Calculations on Cu2BeGeS4 (I-42m) with HSE yield a cell volume per atom of 17.3 Å³ per atom.

With GGA-PBEsol, we obtain for LaAu2 (Imma) a cell volume per atom of 23.0 Å³ per atom.

With r²SCAN, we obtain for Sr3NiPtO6 (R-3c) a cell volume per atom of 13.5 Å³ per atom.

Calculations on MoTe (P63/m) with r2SCAN+rVV10 yield a cell volume per atom of 27.2 Å³ per atom.

With r²SCAN, we obtain for SrAl12 (I4/mmm) a cell volume per atom of 18.0 Å³ per atom.

With r²SCAN, we obtain for A15 triniobium aluminide (Pm-3n) (non-spin-polarized) a cell volume per atom of 17.4 Å³ per atom.

Calculations on Sr7Al12WO24Se2 (Cm) with HSEsol yield a cell volume per atom of 17.0 Å³ per atom.

With r²SCAN, we obtain for CuGa2Te4 (I-42m) a cell volume per atom of 29.4 Å³ per atom.

Calculations on MnCo3Ga2 (Cmmm) with r²SCAN yield a cell volume per atom of 11.8 Å³ per atom.

Calculations on Ag2CdSiTe2Se2 (Fmm2) with r2SCAN+rVV10 yield a cell volume per atom of 28.1 Å³ per atom.

With r²SCAN, we obtain for Zr2V6Sb9 (P4/nmm) a cell volume per atom of 20.8 Å³ per atom.

As measured, CuC3N3H4Br (P-1) has a volume of 12.20 Å³/atom (203 K, diffraction). Calculations on CuC3N3H4Br (P-1) with r2SCAN+D4 yield a cell volume per atom of 11.9 Å³ per atom.